Simulation summary

## TaSe$_{3}$ (tantalum selenide) (space group Pmmn)
r2SCAN+rVV10 results
mean atoms-in-molecules (AIM) basin volume for Ta: 12.8 Å³
mean atoms-in-molecules (AIM) basin volume for Se: 26.1 Å³

## Ba$_{2}$HgB$_{2}$S$_{6}$ (space group C2/m)
r2SCAN shifted to the HSE06 gap results
calculated onset–gap separation (E$_{onset}$ − E$_{gap}$): 0.70 eV
absorption threshold for vertical transitions at α = 10 μm⁻¹: 2.85 eV
absorption coefficient at 589 nm from direct transitions: 3.0 per μm
ideal solar conversion efficiency of a 0.5 micron thick PV cell without phonon-assisted absorption: 16.9 %

## ABW-type CsAlSiO$_{4}$
r²SCAN results
elastic shear modulus: 29.1 GPa
E: 73.6 GPa
ν: 0.26
crystallographic density D$_{x}$: 3.65 g/cm^3
inverse volume compressibility: 48.8 GPa
universal anisotropic index: 2.5
measured: bulk modulus = 42 GPa (293 K, synchrotron powder diffraction to 10 GPa)

## Co-Ni-Pt compound CoNi$_{2}$Pt (space group Cm)
r²SCAN results
average Co Bader charge: 0.36 e
average Ni Bader charge: 0.13 e
average Pt Bader charge: -0.62 e

## Na$_{2}$HfGeTe$_{4}$ (space group P2/m)
r2SCAN+rVV10 results
effective mass of electrons: 0.44 mₑ

## Cr$_{5}$Rh$_{6}$Si (chromium rhodium silicide) (space group Immm)
r²SCAN results
average Cr Bader charge: 0.85 e
average Rh Bader charge: -0.83 e
average Si Bader charge: 0.72 e

## Ca2Zn2Ge3 (space group Cmcm)
r²SCAN results
mean atoms-in-molecules (AIM) basin volume for Ca: 14.2 Å³
mean atoms-in-molecules (AIM) basin volume for Zn: 16.6 Å³
mean atoms-in-molecules (AIM) basin volume for Ge: 26.7 Å³

## Sc2Mn5AlB2 (space group P4/mbm)
r²SCAN results
N_3d(E$_{F}$) of Sc in states/(eV·Sc atom): 0.49
N_3d(E$_{F}$) of Mn in states/(eV·Mn atom): 0.69
N_3p(E$_{F}$) of Al in states/(eV·Al atom): 0.16
N_2p(E$_{F}$) of B in states/(eV·B atom): 0.11